Computed values

| Compound | Space group | Case | experiment | Method | Remark | Result |
|---|---|---|---|---|---|---|
| C2GeMo | P3m1, No. 156 | +3% uniaxial deformation along [0001] | - | DFT (r2SCAN) | - | density of electronic states g(E) within roughly 0.2 eV on either side of the Fermi level 0.428 states/eV per atom |
| ordered Ba0.5Ca0.5TiO3 | I-42m, No. 121 | +1.2% (100) biaxial strain | - | rigid-ion Morse (force field) | doubtful | E_strain 3.762 meV/atom; average in-plane stress (tensile positive) 4.057 GPa |
| Cd2Ga2O5 | P-3m1, No. 164 | pressurized to 2 GPa | - | rev-vdW-DF2 | - | min. optical phonon freq. at Γ (imag. as negative) 42.45 1/cm |
| lead(II) metasilicate | Pm-3m, No. 221 | - | PbSiO3 (P2/c): bulk modulus 52 GPa (synchrotron X-ray diffraction in a diamond anvil cell with helium) | vdW-DF2 | - | bulk elastic modulus 178 GPa |